Computed values

Boltzmann equation in PET-MAD, on a structure that the potential relaxed and DFT didn't predicts that AgIn3As2Te2 [P-4m2] (temperature: 300) (remark: without scattering by electrons) has an average phonon thermal conductivity at 300 K from Boltzmann transport with an ML potential of 2.62 W/m·K, a BTE-calculated κ_latt in the direction of easiest heat flow at 300 K (ML interatomic potential) of 2.95 W/m·K, a MLIP-BTE phonon thermal conductivity at 300 K, minimised over all directions of 1.97 W/m·K, a κ_L,max/κ_L,min at 300 K (MLIP, BTE) of 1.50, an average isotopically pure lattice thermal conductivity at 300 K (BTE, machine-learning potential) of 2.63 W/m·K and a lattice thermal conductivity κ_a at 300 K (Boltzmann transport, ML potential) of 2.95 W/m·K.
Boltzmann equation in PET-MAD, on a structure that the potential relaxed and DFT didn't predicts that CdO (cadmium oxide) [P63/mmc] (temperature: 300) has an average phonon thermal conductivity at 300 K from Boltzmann transport with an ML potential of 17.46 W/m·K, a BTE-calculated κ_latt in the direction of easiest heat flow at 300 K (ML interatomic potential) of 24.82 W/m·K, a MLIP-BTE phonon thermal conductivity at 300 K, minimised over all directions of 13.78 W/m·K, a κ_L,max/κ_L,min at 300 K (MLIP, BTE) of 1.80, an average isotopically pure lattice thermal conductivity at 300 K (BTE, machine-learning potential) of 17.91 W/m·K and an average phonon linewidth-to-frequency ratio at 300 K from the Boltzmann transport equation with a machine-learned interatomic potential of 2.92 %.
Boltzmann equation in PET-OMat, on a structure that the potential relaxed and DFT didn't predicts that ZnGa2O4 (zinc gallate) [Fd-3m] (temperature: 300) has an average phonon thermal conductivity at 300 K from Boltzmann transport with an ML potential of 18.64 W/m·K, a BTE-calculated κ_latt in the direction of easiest heat flow at 300 K (ML interatomic potential) of 18.64 W/m·K, a MLIP-BTE phonon thermal conductivity at 300 K, minimised over all directions of 18.64 W/m·K, a κ_L,max/κ_L,min at 300 K (MLIP, BTE) of 1.00, an average isotopically pure lattice thermal conductivity at 300 K (BTE, machine-learning potential) of 18.90 W/m·K and an average phonon linewidth-to-frequency ratio at 300 K from the Boltzmann transport equation with a machine-learned interatomic potential of 1.70 %. When it is measured, the thermal conductivity is 19.46 W/(m K) (polycrystal, 295 K).
Boltzmann equation in PET-MAD, on a structure that the potential relaxed and DFT didn't predicts that ordered Mg0.5Hg0.5O [R-3m] (temperature: 300) has an average phonon thermal conductivity at 300 K from Boltzmann transport with an ML potential of 22.48 W/m·K, a BTE-calculated κ_latt in the direction of easiest heat flow at 300 K (ML interatomic potential) of 29.43 W/m·K, a MLIP-BTE phonon thermal conductivity at 300 K, minimised over all directions of 19.01 W/m·K, a κ_L,max/κ_L,min at 300 K (MLIP, BTE) of 1.55, an average isotopically pure lattice thermal conductivity at 300 K (BTE, machine-learning potential) of 22.99 W/m·K and an average phonon linewidth-to-frequency ratio at 300 K from the Boltzmann transport equation with a machine-learned interatomic potential of 2.07 %.
Boltzmann equation in PET-MAD, on a structure that the potential relaxed and DFT didn't gives InCdAgPo3 [Cm] (temperature: 300) (remark: without scattering by electrons; metallic, and in good metals electrons carry most of the heat; the lattice part leaves out scattering by electrons, so may be too high) an average phonon thermal conductivity at 300 K from Boltzmann transport with an ML potential of 1.73 W/m·K, a BTE-calculated κ_latt in the direction of easiest heat flow at 300 K (ML interatomic potential) of 1.83 W/m·K, a MLIP-BTE phonon thermal conductivity at 300 K, minimised over all directions of 1.63 W/m·K, a κ_L,max/κ_L,min at 300 K (MLIP, BTE) of 1.12, an average isotopically pure lattice thermal conductivity at 300 K (BTE, machine-learning potential) of 1.73 W/m·K and a lattice thermal conductivity κ_a at 300 K (Boltzmann transport, ML potential) of 1.79 W/m·K.
Boltzmann equation in PET-MAD, on a structure that the potential relaxed and DFT didn't predicts that CaGeN [P4/nmm] (temperature: 300) (remark: without scattering by electrons; metallic, and in good metals electrons carry most of the heat; the lattice part leaves out scattering by electrons, so may be too high) has an average phonon thermal conductivity at 300 K from Boltzmann transport with an ML potential of 6.39 W/m·K, a BTE-calculated κ_latt in the direction of easiest heat flow at 300 K (ML interatomic potential) of 6.43 W/m·K, a MLIP-BTE phonon thermal conductivity at 300 K, minimised over all directions of 6.31 W/m·K, a κ_L,max/κ_L,min at 300 K (MLIP, BTE) of 1.02, an average isotopically pure lattice thermal conductivity at 300 K (BTE, machine-learning potential) of 6.67 W/m·K and a lattice thermal conductivity κ_a at 300 K (Boltzmann transport, ML potential) of 6.43 W/m·K.
Boltzmann equation in PET-OMat, on a structure that the potential relaxed and DFT didn't gives NpAc6O12 [R-3] (temperature: 300, grain: 50) (remark: without scattering by spins) an average phonon thermal conductivity at 300 K from Boltzmann transport with an ML potential of 3.34 W/m·K, a BTE-calculated κ_latt in the direction of easiest heat flow at 300 K (ML interatomic potential) of 3.73 W/m·K, a MLIP-BTE phonon thermal conductivity at 300 K, minimised over all directions of 3.15 W/m·K, a κ_L,max/κ_L,min at 300 K (MLIP, BTE) of 1.18, an average isotopically pure lattice thermal conductivity at 300 K (BTE, machine-learning potential) of 3.34 W/m·K and a lattice thermal conductivity κ_a at 300 K (Boltzmann transport, ML potential) of 3.15 W/m·K.
Boltzmann equation in PET-MAD, on a structure that the potential relaxed and DFT didn't gives In3CdAsSe4 [P1] (temperature: 300) an average phonon thermal conductivity at 300 K from Boltzmann transport with an ML potential of 3.97 W/m·K, a BTE-calculated κ_latt in the direction of easiest heat flow at 300 K (ML interatomic potential) of 4.56 W/m·K, a MLIP-BTE phonon thermal conductivity at 300 K, minimised over all directions of 3.41 W/m·K, a κ_L,max/κ_L,min at 300 K (MLIP, BTE) of 1.34, an average isotopically pure lattice thermal conductivity at 300 K (BTE, machine-learning potential) of 4.01 W/m·K and an average phonon linewidth-to-frequency ratio at 300 K from the Boltzmann transport equation with a machine-learned interatomic potential of 1.18 %.
Boltzmann equation in PET-MAD, on a structure that the potential relaxed and DFT didn't predicts that CdTe [F-43m] (temperature: 300) has an average phonon thermal conductivity at 300 K from Boltzmann transport with an ML potential of 5.61 W/m·K, a BTE-calculated κ_latt in the direction of easiest heat flow at 300 K (ML interatomic potential) of 5.61 W/m·K, a MLIP-BTE phonon thermal conductivity at 300 K, minimised over all directions of 5.61 W/m·K, a κ_L,max/κ_L,min at 300 K (MLIP, BTE) of 1.00, an average isotopically pure lattice thermal conductivity at 300 K (BTE, machine-learning potential) of 5.74 W/m·K and an average phonon linewidth-to-frequency ratio at 300 K from the Boltzmann transport equation with a machine-learned interatomic potential of 3.18 %. Experimentally, CdTe (F-43m) has a thermal conductivity of 7.5 W/(m K) (300 K).
Boltzmann equation in PET-MAD, on a structure that the potential relaxed and DFT didn't predicts that BiIrSe [P213] (temperature: 300) has an average phonon thermal conductivity at 300 K from Boltzmann transport with an ML potential of 14.22 W/m·K, a BTE-calculated κ_latt in the direction of easiest heat flow at 300 K (ML interatomic potential) of 14.22 W/m·K, a MLIP-BTE phonon thermal conductivity at 300 K, minimised over all directions of 14.22 W/m·K, a κ_L,max/κ_L,min at 300 K (MLIP, BTE) of 1.00, an average isotopically pure lattice thermal conductivity at 300 K (BTE, machine-learning potential) of 14.32 W/m·K and an average phonon linewidth-to-frequency ratio at 300 K from the Boltzmann transport equation with a machine-learned interatomic potential of 0.29 %.
Boltzmann equation in PET-MAD, on a structure that the potential relaxed and DFT didn't predicts that BeGeSbP [Cc] (temperature: 300, grain: 20) has an average phonon thermal conductivity at 300 K from Boltzmann transport with an ML potential of 29.97 W/m·K, a BTE-calculated κ_latt in the direction of easiest heat flow at 300 K (ML interatomic potential) of 32.16 W/m·K, a MLIP-BTE phonon thermal conductivity at 300 K, minimised over all directions of 28.76 W/m·K, a κ_L,max/κ_L,min at 300 K (MLIP, BTE) of 1.12, an average isotopically pure lattice thermal conductivity at 300 K (BTE, machine-learning potential) of 31.87 W/m·K and an average phonon linewidth-to-frequency ratio at 300 K from the Boltzmann transport equation with a machine-learned interatomic potential of 0.44 %.
Boltzmann equation in PET-OMat, on a structure that the potential relaxed and DFT didn't predicts that LaWN3 [R3c] (temperature: 300) has an average phonon thermal conductivity at 300 K from Boltzmann transport with an ML potential of 4.79 W/m·K, a BTE-calculated κ_latt in the direction of easiest heat flow at 300 K (ML interatomic potential) of 4.86 W/m·K, a MLIP-BTE phonon thermal conductivity at 300 K, minimised over all directions of 4.76 W/m·K, a κ_L,max/κ_L,min at 300 K (MLIP, BTE) of 1.02, an average isotopically pure lattice thermal conductivity at 300 K (BTE, machine-learning potential) of 4.80 W/m·K and an average phonon linewidth-to-frequency ratio at 300 K from the Boltzmann transport equation with a machine-learned interatomic potential of 2.50 %.
Boltzmann equation in PET-OMat, on a structure that the potential relaxed and DFT didn't predicts that Gd4O4Se3 [Amm2] (temperature: 300) (remark: without scattering by spins) has an average phonon thermal conductivity at 300 K from Boltzmann transport with an ML potential of 4.69 W/m·K, a BTE-calculated κ_latt in the direction of easiest heat flow at 300 K (ML interatomic potential) of 6.01 W/m·K, a MLIP-BTE phonon thermal conductivity at 300 K, minimised over all directions of 2.18 W/m·K, a κ_L,max/κ_L,min at 300 K (MLIP, BTE) of 2.76, an average isotopically pure lattice thermal conductivity at 300 K (BTE, machine-learning potential) of 4.77 W/m·K and a lattice thermal conductivity κ_a at 300 K (Boltzmann transport, ML potential) of 6.01 W/m·K.
Boltzmann equation in PET-MAD, on a structure that the potential relaxed and DFT didn't gives CdTi2O5 [Cmcm] (temperature: 300) an average phonon thermal conductivity at 300 K from Boltzmann transport with an ML potential of 2.84 W/m·K, a BTE-calculated κ_latt in the direction of easiest heat flow at 300 K (ML interatomic potential) of 3.73 W/m·K, a MLIP-BTE phonon thermal conductivity at 300 K, minimised over all directions of 2.27 W/m·K, a κ_L,max/κ_L,min at 300 K (MLIP, BTE) of 1.64, an average isotopically pure lattice thermal conductivity at 300 K (BTE, machine-learning potential) of 2.84 W/m·K and an average phonon linewidth-to-frequency ratio at 300 K from the Boltzmann transport equation with a machine-learned interatomic potential of 7.12 %.
Boltzmann equation in PET-OMat, on a structure that the potential relaxed and DFT didn't predicts that Ir2PdF9 [P-1] (temperature: 300) (remark: without scattering by electrons or spins) has an average phonon thermal conductivity at 300 K from Boltzmann transport with an ML potential of 6.10 W/m·K, a BTE-calculated κ_latt in the direction of easiest heat flow at 300 K (ML interatomic potential) of 7.40 W/m·K, a MLIP-BTE phonon thermal conductivity at 300 K, minimised over all directions of 5.14 W/m·K, a κ_L,max/κ_L,min at 300 K (MLIP, BTE) of 1.44, an average isotopically pure lattice thermal conductivity at 300 K (BTE, machine-learning potential) of 6.11 W/m·K and a lattice thermal conductivity κ_a at 300 K (Boltzmann transport, ML potential) of 5.63 W/m·K.
Boltzmann equation in PET-MAD, on a structure that the potential relaxed and DFT didn't predicts that Cu2ZnSnS4 (CZTS) [Pmn21] (temperature: 300) has an average phonon thermal conductivity at 300 K from Boltzmann transport with an ML potential of 7.34 W/m·K, a BTE-calculated κ_latt in the direction of easiest heat flow at 300 K (ML interatomic potential) of 7.38 W/m·K, a MLIP-BTE phonon thermal conductivity at 300 K, minimised over all directions of 7.31 W/m·K, a κ_L,max/κ_L,min at 300 K (MLIP, BTE) of 1.01, an average isotopically pure lattice thermal conductivity at 300 K (BTE, machine-learning potential) of 7.43 W/m·K and an average phonon linewidth-to-frequency ratio at 300 K from the Boltzmann transport equation with a machine-learned interatomic potential of 2.40 %. As measured, Cu2ZnSnS4 (I-4) has a thermal conductivity of 4.72 W/(m K) (300 K).
Boltzmann equation in PET-MAD, on a structure that the potential relaxed and DFT didn't predicts that LuNbO4 (lutetium niobate) [C2/c] (temperature: 300) has an average phonon thermal conductivity at 300 K from Boltzmann transport with an ML potential of 4.90 W/m·K, a BTE-calculated κ_latt in the direction of easiest heat flow at 300 K (ML interatomic potential) of 5.61 W/m·K, a MLIP-BTE phonon thermal conductivity at 300 K, minimised over all directions of 3.70 W/m·K, a κ_L,max/κ_L,min at 300 K (MLIP, BTE) of 1.52, an average isotopically pure lattice thermal conductivity at 300 K (BTE, machine-learning potential) of 4.90 W/m·K and an average phonon linewidth-to-frequency ratio at 300 K from the Boltzmann transport equation with a machine-learned interatomic potential of 2.51 %.
Boltzmann equation in PET-MAD, on a structure that the potential relaxed and DFT didn't predicts that Cu2SiSe3 [Cc] (temperature: 300) has an average phonon thermal conductivity at 300 K from Boltzmann transport with an ML potential of 3.10 W/m·K, a BTE-calculated κ_latt in the direction of easiest heat flow at 300 K (ML interatomic potential) of 3.60 W/m·K, a MLIP-BTE phonon thermal conductivity at 300 K, minimised over all directions of 2.61 W/m·K, a κ_L,max/κ_L,min at 300 K (MLIP, BTE) of 1.38, an average isotopically pure lattice thermal conductivity at 300 K (BTE, machine-learning potential) of 3.13 W/m·K and an average phonon linewidth-to-frequency ratio at 300 K from the Boltzmann transport equation with a machine-learned interatomic potential of 4.09 %.
Boltzmann equation in PET-MAD, on a structure that the potential relaxed and DFT didn't predicts that MgTe (magnesium telluride) [F-43m] (temperature: 300) has an average phonon thermal conductivity at 300 K from Boltzmann transport with an ML potential of 16.90 W/m·K, a BTE-calculated κ_latt in the direction of easiest heat flow at 300 K (ML interatomic potential) of 16.90 W/m·K, a MLIP-BTE phonon thermal conductivity at 300 K, minimised over all directions of 16.90 W/m·K, a κ_L,max/κ_L,min at 300 K (MLIP, BTE) of 1.00, an average isotopically pure lattice thermal conductivity at 300 K (BTE, machine-learning potential) of 17.71 W/m·K and an average phonon linewidth-to-frequency ratio at 300 K from the Boltzmann transport equation with a machine-learned interatomic potential of 0.88 %.
Boltzmann equation in PET-OMat, on a structure that the potential relaxed and DFT didn't gives Gd3YO6 [R-3] (temperature: 300) (remark: without scattering by spins) an average phonon thermal conductivity at 300 K from Boltzmann transport with an ML potential of 7.56 W/m·K, a BTE-calculated κ_latt in the direction of easiest heat flow at 300 K (ML interatomic potential) of 7.74 W/m·K, a MLIP-BTE phonon thermal conductivity at 300 K, minimised over all directions of 7.20 W/m·K, a κ_L,max/κ_L,min at 300 K (MLIP, BTE) of 1.08, an average isotopically pure lattice thermal conductivity at 300 K (BTE, machine-learning potential) of 7.59 W/m·K and a lattice thermal conductivity κ_a at 300 K (Boltzmann transport, ML potential) of 7.74 W/m·K.
Boltzmann equation in PET-MAD, on a structure that the potential relaxed and DFT didn't gives CdF2 (cadmium fluoride) [Fm-3m] (temperature: 300) an average phonon thermal conductivity at 300 K from Boltzmann transport with an ML potential of 4.68 W/m·K, a BTE-calculated κ_latt in the direction of easiest heat flow at 300 K (ML interatomic potential) of 4.68 W/m·K, a MLIP-BTE phonon thermal conductivity at 300 K, minimised over all directions of 4.68 W/m·K, a κ_L,max/κ_L,min at 300 K (MLIP, BTE) of 1.00, an average isotopically pure lattice thermal conductivity at 300 K (BTE, machine-learning potential) of 4.69 W/m·K and an average phonon linewidth-to-frequency ratio at 300 K from the Boltzmann transport equation with a machine-learned interatomic potential of 6.92 %. Experimentally, it has a thermal conductivity of 4.3 W/(m K) (300 K).
Boltzmann equation in PET-MAD, on a structure that the potential relaxed and DFT didn't predicts that Al2BeTe4 [I-4] (temperature: 300) has an average phonon thermal conductivity at 300 K from Boltzmann transport with an ML potential of 10.38 W/m·K, a BTE-calculated κ_latt in the direction of easiest heat flow at 300 K (ML interatomic potential) of 10.55 W/m·K, a MLIP-BTE phonon thermal conductivity at 300 K, minimised over all directions of 10.30 W/m·K, a κ_L,max/κ_L,min at 300 K (MLIP, BTE) of 1.02, an average isotopically pure lattice thermal conductivity at 300 K (BTE, machine-learning potential) of 11.23 W/m·K and an average phonon linewidth-to-frequency ratio at 300 K from the Boltzmann transport equation with a machine-learned interatomic potential of 0.59 %.
Boltzmann equation in PET-MAD, on a structure that the potential relaxed and DFT didn't gives Mg2SiO4 (magnesium orthosilicate) [Pnma] (temperature: 300) an average phonon thermal conductivity at 300 K from Boltzmann transport with an ML potential of 9.91 W/m·K, a BTE-calculated κ_latt in the direction of easiest heat flow at 300 K (ML interatomic potential) of 12.59 W/m·K, a MLIP-BTE phonon thermal conductivity at 300 K, minimised over all directions of 5.93 W/m·K, a κ_L,max/κ_L,min at 300 K (MLIP, BTE) of 2.12, an average isotopically pure lattice thermal conductivity at 300 K (BTE, machine-learning potential) of 10.04 W/m·K and an average phonon linewidth-to-frequency ratio at 300 K from the Boltzmann transport equation with a machine-learned interatomic potential of 1.32 %. Measurements on it find a thermal conductivity of 3 W/(m K) (forsterite, ceramic, approximate typical value).
Boltzmann equation in PET-OMat, on a structure that the potential relaxed and DFT didn't gives Gd2NaTe3 [C2/m] (temperature: 300) (remark: without scattering by electrons or spins; metallic, and in good metals electrons carry most of the heat; the lattice part leaves out scattering by electrons, so may be too high) an average phonon thermal conductivity at 300 K from Boltzmann transport with an ML potential of 3.30 W/m·K, a BTE-calculated κ_latt in the direction of easiest heat flow at 300 K (ML interatomic potential) of 3.96 W/m·K, a MLIP-BTE phonon thermal conductivity at 300 K, minimised over all directions of 2.92 W/m·K, a κ_L,max/κ_L,min at 300 K (MLIP, BTE) of 1.36, an average isotopically pure lattice thermal conductivity at 300 K (BTE, machine-learning potential) of 3.34 W/m·K and a lattice thermal conductivity κ_a at 300 K (Boltzmann transport, ML potential) of 3.63 W/m·K.
Boltzmann equation in PET-MAD, on a structure that the potential relaxed and DFT didn't gives calcite-type scandium borate (temperature: 300) an average phonon thermal conductivity at 300 K from Boltzmann transport with an ML potential of 16.48 W/m·K, a BTE-calculated κ_latt in the direction of easiest heat flow at 300 K (ML interatomic potential) of 17.09 W/m·K, a MLIP-BTE phonon thermal conductivity at 300 K, minimised over all directions of 16.18 W/m·K, a κ_L,max/κ_L,min at 300 K (MLIP, BTE) of 1.06, an average isotopically pure lattice thermal conductivity at 300 K (BTE, machine-learning potential) of 16.63 W/m·K and an average phonon linewidth-to-frequency ratio at 300 K from the Boltzmann transport equation with a machine-learned interatomic potential of 1.24 %. In experiments on it, the thermal conductivity is 23 W/(m K) (along c, 300 K, absolute steady-state longitudinal heat flow).
Boltzmann equation in PET-OMat, on a structure that the potential relaxed and DFT didn't gives SnMnZnO4 [P4122] (temperature: 300) (remark: without scattering by spins) an average phonon thermal conductivity at 300 K from Boltzmann transport with an ML potential of 9.68 W/m·K, a BTE-calculated κ_latt in the direction of easiest heat flow at 300 K (ML interatomic potential) of 10.41 W/m·K, a MLIP-BTE phonon thermal conductivity at 300 K, minimised over all directions of 9.32 W/m·K, a κ_L,max/κ_L,min at 300 K (MLIP, BTE) of 1.12, an average isotopically pure lattice thermal conductivity at 300 K (BTE, machine-learning potential) of 9.81 W/m·K and a lattice thermal conductivity κ_a at 300 K (Boltzmann transport, ML potential) of 9.32 W/m·K.
Boltzmann equation in PET-MAD, on a structure that the potential relaxed and DFT didn't predicts that WTe3O12 [P-1] (temperature: 300, grain: 20) has an average phonon thermal conductivity at 300 K from Boltzmann transport with an ML potential of 31.17 W/m·K, a BTE-calculated κ_latt in the direction of easiest heat flow at 300 K (ML interatomic potential) of 35.70 W/m·K, a MLIP-BTE phonon thermal conductivity at 300 K, minimised over all directions of 28.35 W/m·K, a κ_L,max/κ_L,min at 300 K (MLIP, BTE) of 1.26, an average isotopically pure lattice thermal conductivity at 300 K (BTE, machine-learning potential) of 31.79 W/m·K and an average phonon linewidth-to-frequency ratio at 300 K from the Boltzmann transport equation with a machine-learned interatomic potential of 1.03 %.
Boltzmann equation in PET-MAD, on a structure that the potential relaxed and DFT didn't gives BaSi6N8 [Imm2] (temperature: 300) an average phonon thermal conductivity at 300 K from Boltzmann transport with an ML potential of 16.26 W/m·K, an average isotopically pure lattice thermal conductivity at 300 K (BTE, machine-learning potential) of 16.59 W/m·K, an average phonon linewidth-to-frequency ratio at 300 K from the Boltzmann transport equation with a machine-learned interatomic potential of 0.61 %, a κ_C/(κ_P + κ_C) at 300 K (phonon BTE, ML potential) of 2.21 %, a fraction of the scattering of heat-carrying phonons arising from four-phonon (4ph) processes at 300 K in a Boltzmann transport calculation with a machine learning interatomic potential (MLIP) of 8.0 % and a Λ at κ_cum/κ_L = 0.5 (MLP-based phonon BTE, 300 K) of 25.2 nm.
Boltzmann equation in PET-MAD, on a structure that the potential relaxed and DFT didn't predicts that TaBaO3 [Pm-3m] (temperature: 300) has an average phonon thermal conductivity at 300 K from Boltzmann transport with an ML potential of 18.41 W/m·K, a BTE-calculated κ_latt in the direction of easiest heat flow at 300 K (ML interatomic potential) of 18.41 W/m·K, a MLIP-BTE phonon thermal conductivity at 300 K, minimised over all directions of 18.41 W/m·K, a κ_L,max/κ_L,min at 300 K (MLIP, BTE) of 1.00, an average isotopically pure lattice thermal conductivity at 300 K (BTE, machine-learning potential) of 18.52 W/m·K and an average phonon linewidth-to-frequency ratio at 300 K from the Boltzmann transport equation with a machine-learned interatomic potential of 0.83 %.
Boltzmann equation in PET-MAD, on a structure that the potential relaxed and DFT didn't predicts that MoZn3N4 [Pmn21] (temperature: 300, grain: 50) has an average phonon thermal conductivity at 300 K from Boltzmann transport with an ML potential of 38.09 W/m·K, a BTE-calculated κ_latt in the direction of easiest heat flow at 300 K (ML interatomic potential) of 39.92 W/m·K, a MLIP-BTE phonon thermal conductivity at 300 K, minimised over all directions of 36.85 W/m·K, a κ_L,max/κ_L,min at 300 K (MLIP, BTE) of 1.08, an average isotopically pure lattice thermal conductivity at 300 K (BTE, machine-learning potential) of 42.09 W/m·K and an average phonon linewidth-to-frequency ratio at 300 K from the Boltzmann transport equation with a machine-learned interatomic potential of 0.99 %.
Boltzmann equation in PET-MAD, on a structure that the potential relaxed and DFT didn't gives zinc silicate phase III (temperature: 300) an average phonon thermal conductivity at 300 K from Boltzmann transport with an ML potential of 10.57 W/m·K, a BTE-calculated κ_latt in the direction of easiest heat flow at 300 K (ML interatomic potential) of 11.99 W/m·K, a MLIP-BTE phonon thermal conductivity at 300 K, minimised over all directions of 8.47 W/m·K, a κ_L,max/κ_L,min at 300 K (MLIP, BTE) of 1.42, an average isotopically pure lattice thermal conductivity at 300 K (BTE, machine-learning potential) of 10.81 W/m·K and an average phonon linewidth-to-frequency ratio at 300 K from the Boltzmann transport equation with a machine-learned interatomic potential of 1.31 %.
Boltzmann equation in PET-MAD, on a structure that the potential relaxed and DFT didn't predicts that Hf2Ba3O7 [I4/mmm] (temperature: 300) has an average phonon thermal conductivity at 300 K from Boltzmann transport with an ML potential of 4.38 W/m·K, a BTE-calculated κ_latt in the direction of easiest heat flow at 300 K (ML interatomic potential) of 5.17 W/m·K, a MLIP-BTE phonon thermal conductivity at 300 K, minimised over all directions of 2.80 W/m·K, a κ_L,max/κ_L,min at 300 K (MLIP, BTE) of 1.85, an average isotopically pure lattice thermal conductivity at 300 K (BTE, machine-learning potential) of 4.39 W/m·K and an average phonon linewidth-to-frequency ratio at 300 K from the Boltzmann transport equation with a machine-learned interatomic potential of 2.61 %.